rock-salt BaS (Fm-3m), -2.4% biaxial strain in the (110) plane by CHGNet 0.3.0 (machine-learned potential) => cell volume per atom 32.6 Å³ per atom; vs lab value: unstrained BaS (Fm-3m): volume = 32.58 Å³/atom (diffraction)
trigonal B<sub>3</sub>As<sub>2</sub>Bi (P3m1) by PBEsol => cell volume per atom 15.7 Å³ per atom
NiAs-type PtSn (P6<sub>3</sub>/mmc) by r²SCAN => cell volume per atom 20.3 Å³ per atom; vs lab value: volume = 19.81 Å³/atom (diffraction)
trigonal strontium magnesium nitride (SrMg<sub>2</sub>N<sub>2</sub>) (P-3m1) by r²SCAN => cell volume per atom 14.3 Å³ per atom
SnPb3O8 (Immm) by PBEsol => cell volume per atom 13.7 Å³ per atom
Si2GeSn (Pmm2), +1.5% biaxial strain in the (001) plane by PBEsol => cell volume per atom 24.3 Å³ per atom
trigonal ordered Mg<sub>0.5</sub>Zn<sub>0.5</sub>S<sub>0.5</sub>Se<sub>0.5</sub> (P3m1), at 1.5 GPa by PBEsol => cell volume per atom 21.9 Å³ per atom
cubic niobium (Im-3m) by revPBE => cell volume per atom 18.4 Å³ per atom; vs lab value: volume = 18.07 Å³/atom (diffraction)
alpha-sodium azide by PBEsol => cell volume per atom 14.5 Å³ per atom
tetragonal B<sub>2</sub>NP (P-4m2), -1.5% biaxial strain in the (001) plane by r²SCAN => cell volume per atom 8.4 Å³ per atom
A15 Zr<sub>3</sub>Sn by PBEsol => cell volume per atom 21.6 Å³ per atom; vs lab value: volume = 22.31 Å³/atom (diffraction)
face-centered cubic palladium, +0.75% biaxial strain in the (001) plane by r²SCAN => cell volume per atom 15.0 Å³ per atom; vs lab value: unstrained Pd (Fm-3m): volume = 14.75 Å³/atom (diffraction)
tetragonal gallium aluminum arsenide (Ga<sub>2</sub>AlAs<sub>3</sub>) (I-4m2), +0.75% uniaxial strain along [100] by r²SCAN => cell volume per atom 22.9 Å³ per atom
tetragonal SnGe<sub>4</sub>C (I-4m2) by PBEsol => cell volume per atom 20.5 Å³ per atom
cubic beryllium telluride (F-43m) by LDA => cell volume per atom 21.5 Å³ per atom
BaTiF6 (R-3m) by r²SCAN => cell volume per atom 14.3 Å³ per atom